Calculated properties

Calculations on VAlO₄ (Cmcm) with DFT-HSE06 yield a calculated band gap of 4.75 eV.
Calculations on GaScZnO₄ (R3m) with DFT-HSE06 yield a calculated band gap of 4.25 eV.
Calculations on K4Si23 (Pm-3n) with DFT-r2SCAN yield a calculated band gap of 0.00 eV.
With DFT-HSE06, we obtain for ZrTe₂O₈ (C2/c) a calculated band gap of 3.05 eV.
Calculations on Hf₄Ca₄O₁₁ (Pm) with DFT-HSE06 yield a calculated band gap of 1.52 eV.
Calculations on Ag5SbS4 (Cmc21) with DFT-HSE06 yield a calculated band gap of 1.57 eV. Experiment gives it a band gap of 1.62 eV (stephanite, powder, diffuse reflectance spectroscopy).
With r2SCAN+rVV10, we obtain for Cd₄Te₃S (Pmm2) a calculated band gap of 0.93 eV.
Calculations on Nb2O2(SO4)3 (Pna21) with r2SCAN+rVV10 yield a calculated band gap of 3.58 eV.
With DFT-HSE06, we obtain for ZnNa₂S₂ (Ibam) a calculated band gap of 3.49 eV.
With DFT-HSE06, we obtain for CoNa₃O₃ (P1̄) a calculated band gap of 3.49 eV.
Calculations on Mg2SbN3 (C2/m) with G0W0 with spin-orbit coupling yield a calculated band gap of 3.73 eV.
Calculations on Ga₅La₃O₁₂ (Ia3̄d) with r2SCANh yield a calculated band gap of 4.58 eV.
With DFT-r2SCAN, we obtain for SnSrTeO₆ (P312) a calculated band gap of 3.48 eV.
With DD-RSH-CAM with spin-orbit coupling, we obtain for Bi3NbO7 (P-1) a calculated band gap of 4.36 eV.
Calculations on InZn₂AgTe₄ (I4̄2m) with DFT-HSE06 yield a calculated band gap of 1.53 eV.
Calculations on AuSbF6 (P-1) with PBE0 yield a calculated band gap of 3.96 eV.
Calculations on FeCo6 (C2/m) with r2SCAN+rVV10 yield a calculated band gap of 0.00 eV.
With DD-r2SCANH with spin-orbit coupling, we obtain for Aurivillius-phase Nb₂Bi₂CaO₉ a calculated band gap of 4.43 eV. Experiment gives Nb2Bi2CaO9 (Cmc21) a band gap of 3.46 eV (powder, UV-visible absorption edge).
With DFT-HSE06, we obtain for Sn₃CdNa₂O₈ (R3̄m) a calculated band gap of 3.13 eV.
Calculations on Al₄HgAs₄S (R3m) with DFT-HSE06 yield a calculated band gap of 2.02 eV.
With DD-r2SCANH with spin-orbit coupling, we obtain for Ga₁₂SrO₁₉ (P6₃mc) a calculated band gap of 5.20 eV.
Calculations on 8H-ZnS with r2SCANh yield a calculated band gap of 3.39 eV. In the lab, ZnS (P63mc) shows a band gap of 3.83 eV (8H).
With DFT-HSE06, we obtain for ZnMoO4 (P2/c) a calculated band gap of 3.55 eV. Experiment gives it a band gap of 3.22 eV (wolframite).
Calculations on β-InSe (P63/mmc) with HSE06+D3 yield a calculated band gap of 1.20 eV. As measured, it has a band gap of 1.34 eV (12 K, photoluminescence).